DFT results

| crystal | space group | system | measured | functional | remark | result |
|---|---|---|---|---|---|---|
| WMoTe₄ | - | atomically thin sheet, +0.75% uniaxial strain in its plane, at right angles to a shortest lattice vector | - | DFT-PBEsol | - | resulting in-plane strain in the transverse direction -0.137 % |
| GaAlBi₂ | No. 156 | +3% biaxial strain in the (0001) plane | - | PBEsol+D3(BJ) | - | density of states N(E) averaged over approximately EF ± 0.2 eV 0.062 states/eV per atom |
| Cd₅STe₄ | No. 160 | - | - | DFT (LDA) | - | calculated minimum direct band gap 0.201 eV |
| Hf₂CoPt₃Si₄ | No. 115 | +3% biaxial strain in the (001) plane | - | DFT-PBE | - | strain along the (001) plane normal -3.250 % |
| MnHfO3 | R3c | - | - | PBEsol+U | - | highest spin magnetic moment among all atomic sites 4.568 μ_B |
| In2Sc5AlN8 | P3m1 | on the lattice of In2Ga5AlN8 | - | DFT-PBE | - | harmonic mean of the directional hole effective masses 0.819 m0 |
| L-SbOF | Pnma | - | a = 8.873, b = 4.099, c = 5.483 Å (diffraction, on the paper's own axes) | PBE+D3(BJ) | doubtful | cell length c 5.485 angstrom |
| ScGaN2 | P3m1 | on the lattice of InGaN2 | - | hybrid DFT (HSE06) | - | calculated minimum direct band gap 2.818 eV |
| MgZnO2 | R-3m | +1% uniaxial strain along [0001] | MgZnO2 (alloy, P63mc): band gap = 4.5 eV (film) | PBEsol+D3 | - | calculated minimum direct band gap 2.363 eV |
| 4H-silicon carbide | - | started as P63mc (form 2) | - | MACE-MPA-0 (machine-learned potential) | - | relative energy E_rel vs. the P63mc (form 1) polymorph 1.20 meV/atom |
| W2CrN3 | P-6m2 | on the lattice of W2MoN3 | - | DFT-PBE | - | (ρλ)_ab 14.56 10⁻¹⁶ Ω m²; out-of-plane (c-axis) ρλ product 24.87 10⁻¹⁶ Ω m² |
| CaZn2N2 | P-3m1 | - | band gap = 1.9 eV (crystalline CaZn2N2, powder, 300 K, optical absorption) | DFT-PBE | - | calculated minimum direct band gap 0.802 eV |